| formula | space group | system | observed | method | remark | result |
|---|---|---|---|---|---|---|
| PdNiGaAg intermetallic | Cm, No. 8 | - | - | SevenNet-l3i5 (machine-learned potential) | - | volume per atom 14.9 Å³ per atom |
| Cu2InAlO4 (copper indium aluminum oxide) | P2/m, No. 10 | - | - | DFT (PBE) | doubtful | ⟨ε_∞⟩ 5.385 |
| HgPSeS2 | - | 2D form, fixed HgSbSeS2 cell | - | DFT (PBEsol) | - | average nearest-neighbor distance 2.161 Å; z_max − z_min of the atomic positions 4.491 Å; average distance from the P site to its 3 nearest neighbors 2.090 Å |
| PbCaTi2O6 (lead calcium titanium oxide) | Pmm2, No. 25 | - | - | MACE-MPA-0 (machine-learned potential) | doubtful: it relaxed to a cell whose proportions differ from the given one's by over 8%; without LO-TO splitting | top zone-centre optical mode 772 cm⁻¹ |
| InSbTe3 | - | 2D form | - | PET-MAD-S 1.6 (machine-learned potential) | - | E_form -0.26 eV/atom |
| GeBiInTe4 | - | 2D form, uniaxially strained by -1.2% along a shortest lattice vector | - | WC | doubtful: the gap is so narrow that the bands may be crossed or inverted | calculated direct band gap 0.713 eV |
| LaRhGe3 (lanthanum rhodium germanide) | I4mm, No. 107 | +2% (001) biaxial strain | - | r2SCAN meta-GGA | - | near-Fermi-level density of states (DOS, window half-width ≈ 0.2 eV) 0.350 states/eV per atom; strain energy 8.407 meV per atom; average in-plane stress (σ_xx + σ_yy)/2 (tensile > 0) 3.331 GPa |
| TiN (titanium mononitride) | - | - | volume = 9.49 Å³/atom (diffraction) | DFT (PBE) | - | volume per atom 9.6 Å³ per atom |
| K2ZrWO6 (potassium zirconium tungsten oxide) | P4/mmm, No. 123 | under +3% shear between [110] and [001] | - | DFT (PBEsol) | - | near-Fermi-level density of states (DOS, window half-width ≈ 0.2 eV) 0.097 states/eV per atom; strain energy 2.808 meV per atom; shear stress τ 2.270 GPa |
| PtPdAu2 intermetallic | P2/m, No. 10 | - | - | DFT (PBE) | doubtful | near-Fermi-level density of states (DOS, window half-width ≈ 0.4 eV) 0.630 states/eV per atom |
| Ge4SSeTe2 | Pm, No. 6 | - | - | GW (G0W0 from PBE) | - | calculated direct band gap 0.996 eV |
| RbCuAlN2 (rubidium copper aluminum nitride) | P-4m2, No. 115 | -0.5% (001) biaxial strain | - | AM05 | - | net magnetic moment μ 0.11 μB per atom |
| BaTiO3 (barium titanium oxide) | Amm2, No. 38 | -2.4% (001) biaxial strain | unstrained BaTiO3 (Amm2): volume = 12.87 Å³/atom (diffraction) | PET-MAD-S 1.6 (machine-learned potential) | - | volume per atom 12.5 Å³ per atom |
| La2TiBiO6 (lanthanum titanium bismuth oxide) | P4/mmm, No. 123 | - | - | DFT-LDA | - | ρ_calc 7.385 g cm⁻³; average nearest-neighbor distance 2.141 Å; unit-cell parameter a 4.171 Å; unit-cell parameter c 8.152 Å; average distance from the Bi site to its 6 nearest neighbors 2.134 Å |
| ordered W0.375Mo0.625N | Pmm2, No. 25 | 31% unlike-species pairs, Pmm2 ordering | - | AM05 | - | calculated band gap E_g 0.00 eV |
| WSiC2 | R3m | +2.25% uniaxial strain along [0001] | - | DFT-LDA | - | near-Fermi-level density of states (DOS, window half-width ≈ 0.2 eV) 0.401 states/eV per atom; average electron speed at the Fermi level 3.404 10⁵ m/s |
| Ta3Ti2V2C7 | R-3m | +1.5% biaxial strain in the (11-20) plane | - | DFT (PBEsol) | - | unit-cell parameter c 52.85 Å; ρ_calc 9.529 g cm⁻³; average nearest-neighbor distance 2.153 Å; shortest bond length from C to its first coordination sphere 2.109 Å; d_max from C to its first coordination shell 2.220 Å; strain perpendicular to the (11-20) plane -0.805 % |
| MgCo6Si6 (magnesium cobalt silicide) | P6/mmm, No. 191 | - | - | DFT (PBEsol) | - | E_form -0.57 eV/atom |
| Sr2HfZrO6 (strontium hafnium zirconium oxide) | Pmm2, No. 25 | - | - | DFT (PBEsol) | - | ρ_calc 6.418 g cm⁻³; average nearest-neighbor distance 2.160 Å; unit-cell parameter a 4.104 Å; lattice parameter b 8.212 Å; unit-cell parameter c 4.153 Å; average distance from the Zr site to its 6 nearest neighbors 2.069 Å |
| VSnSe4 (vanadium tin selenide) | P-3m1, No. 164 | in the ferromagnetic phase | - | rSCAN | - | near-Fermi-level density of states (DOS, window half-width ≈ 0.4 eV) 0.471 states/eV per atom; spin polarisation near the Fermi level 70.84 %; maximum atom-resolved spin moment 1.541 μB |
| In3Al3As2Sb4 | Cm, No. 8 | - | - | DFT (PBE) | - | volume per atom 30.9 Å³ per atom |
| AlB2-type niobium diboride | - | - | - | DFT (PBE) | - | basal-plane ρλ 6.104 10⁻¹⁶ Ω m²; ρ_0λ along c 5.867 10⁻¹⁶ Ω m² |
| ScInO3 (scandium indium oxide) | R32, No. 155 | - | - | DFT (PBE) | - | B_0 163 GPa |
| Ru2Pb3 | P-4c2 | - | - | DFT (PBEsol) | - | ρ_calc 13.29 g cm⁻³; average nearest-neighbor distance 2.662 Å; unit-cell parameter a 6.336 Å; unit-cell parameter c 10.26 Å; average Pb-site bond length (first coordination sphere) 2.714 Å |
| Y3InO (yttrium indium oxide) | Pm-3m, No. 221 | - | - | WC | - | near-Fermi-level density of states (DOS, window half-width ≈ 0.2 eV) 0.552 states/eV per atom |
| zincblende gallium(III) nitride | F-43m, No. 216 | - | band gap = 3.23 eV (zincblende, 298 K) | PBE+D3(BJ)-ATM | - | calculated direct band gap 1.653 eV |
| NiCu5 intermetallic | C2/m, No. 12 | -2% (001) biaxial strain | - | WC | - | calculated band gap E_g 0.00 eV |
| Ag6CTe | P-6m2, No. 187 | - | - | PBE+rVV10L | - | near-Fermi-level density of states (DOS, window half-width ≈ 0.2 eV) 0.270 states/eV per atom |
| Pb3MgSnS5 (lead magnesium tin sulfide) | I4mm, No. 107 | (100) in-plane biaxial strain of +3%, no out-of-plane cell relaxation | - | DFT (PBEsol) | - | calculated direct band gap 0.538 eV |
| NbMo3S8 (niobium molybdenum sulfide) | Pmm2, No. 25 | +2.4% (010) biaxial strain | - | PBE+D3(BJ) | - | near-Fermi-level density of states (DOS, window half-width ≈ 0.4 eV) 0.233 states/eV per atom; strain energy 15.43 meV per atom; average in-plane stress (σ_xx + σ_yy)/2 (tensile > 0) 5.909 GPa |
| Ge2SbGaTe5 | P3m1, No. 156 | 10% unlike-species pairs, P3m1 ordering | - | rVV10 | - | E_form -0.11 eV/atom |
| ordered In0.5Ga1.5O3 | R3, No. 146 | under uniaxial strain of -1.5% in the [0001] direction | - | DFT (PBEsol) | - | volume per atom 10.3 Å³ per atom |